rhombohedral InAgBr₂ (R3m, #160), at p = 1 GPa
functional: PBEsol
volume: 33.0 Å³/atom

rhombohedral Hf₅CN₄ (R3̄m, #166), uniaxial strain ∥ [11̄00]: +1.5%
functional: PET-MAD-S 1.6 (machine-learned potential)
volume: 11.9 Å³/atom

ceria (CeO₂), (001) in-plane biaxial strain of -1%
functional: PBE+D3
volume: 13.3 Å³/atom
experimental value: unstrained CeO2 (Fm-3m): volume 13.18 Å³/atom (298 K, diffraction)

D022 VNi₃ (I4/mmm, #139), at p = 4 GPa
functional: PBE
volume: 11.0 Å³/atom
experimental value: VNi3 (I4/mmm) at ambient pressure: volume 11.14 Å³/atom (diffraction)

tetragonal BTiN₂Cl (I4̄m2, #119)
functional: PBEsol
volume: 11.8 Å³/atom

monoclinic Cs₅RbBr₆ (P2/m, #10), uniaxial strain ∥ [100]: -0.8%
functional: PW91
volume: 40.1 Å³/atom

monoclinic MgCdSn₂O₄ (Pm, #6), at p = 12 GPa
functional: PBE+D3(BJ)
volume: 13.9 Å³/atom

YLuSi2O7 (C2), +2.25% uniaxial strain along [010]
functional: PBEsol
volume: 12.7 Å³/atom

Mn3Al (I4/mmm), +1% biaxial strain in the (001) plane
functional: PET-OMat-S (machine-learned potential)
volume: 12.5 Å³/atom

trigonal WSeTe (P3m1, #156)
functional: PET-MAD-S 1.6+D3(BJ) (machine-learned potential)
volume: 23.0 Å³/atom

tetragonal PbTiO₃ (P4mm, #99)
functional: PBEsol
volume: 12.5 Å³/atom
experimental value: volume 12.67 Å³/atom (158 K, diffraction)

CoPdNiSi6 (Imm2)
functional: PBEsol
volume: 13.6 Å³/atom

ilmenite TiFeO₃ (R3̄, #148)
functional: MACE-MPA-0 (machine-learned potential)
volume: 11.1 Å³/atom
experimental value: volume 10.53 Å³/atom (diffraction)

orthorhombic HgCuMgO₃ (Pmm2, #25), at p = 12 GPa
functional: PBEsol
volume: 10.4 Å³/atom

zinc blende CdTe (F4̄3m, #216), (111) in-plane biaxial strain of +1%
functional: PBE
volume: 36.7 Å³/atom
experimental value: unstrained CdTe (F-43m): volume 34.01 Å³/atom (diffraction)

trigonal Sc₂InN₃ (P3̄m1, #164), (0001) in-plane biaxial strain of -2.4%
functional: PET-MAD-S 1.6 (machine-learned potential)
volume: 11.3 Å³/atom